Simulation summary

At the PBE0@PBE level, MgCd4S3Se2 in Cm shows a calculated smallest direct gap of 1.589 eV.

At the DFT-r2SCAN level, CdS in P3m1 (-3% biaxial strain in the (0001) plane) shows a volume of 24.6 Å³ per atom. When unstrained CdS (F-43m) is measured, the volume is 24.81 Å³/atom (diffraction).

According to MACE-MPA-0 (machine-learned potential), As2FeGaO6 in R3 (remark: without LO-TO splitting) has a highest zone-center phonon frequency of 713 cm⁻¹.

At the PET-OMat-S (machine-learned potential) level, Li2RhGa intermetallic in F-43m ((001) plane strained biaxially by -3%) shows an energy relative to the unstrained cell of 5.359 meV/atom and a mean in-plane stress, positive in tension of -1.990 GPa.

At the DFT-PBEsol level, Pb2ZrHfO6 (lead zirconium hafnium oxide) in Fm-3m shows a volume of 14.1 Å³ per atom.

At the DFT-PBE level, CoPt3GeSi3 in Pm ((010) plane strained biaxially by -1%) shows a volume of 14.6 Å³ per atom.

According to DFT-PBE, FeNi5O6 (iron nickel oxide) in C2/m ((001) plane strained biaxially by +1%) (remark: not the ground state; doubtful) has a net magnetic moment of 1.16 μB per atom.

At the DFT-PBEsol level, HgSiN2 in P3m1 (remark: doubtful: it includes the strain energy of another functional's geometry) shows a formation energy of -0.10 eV per atom.

According to PET-OMat-S (machine-learned potential), HfTiCoSi2 (hafnium titanium cobalt silicide) in I-4m2 has a formation energy of -0.59 eV per atom.

According to DFT-PBEsol, cubic NbN has a density of 8.465 g/cm³, a lattice constant a of 4.378 Å and a mean distance from the Nb site to its 6 nearest neighbours of 2.189 Å. Experiment gives NbN (Fm-3m) a density of 8.47 g/cm³ (cubic, 298 K) and a = 4.42 Å (rock salt).

At the DFT-r2SCAN level, MgSO4 in Cmcm (-1.5% biaxial strain in the (001) plane) shows an energy relative to the unstrained cell of 3.789 meV/atom and a mean in-plane stress, positive in tension of -3.354 GPa.

At the DFT-PBEsol level, CsNaGe2Br6 in Pm shows a volume of 33.3 Å³ per atom.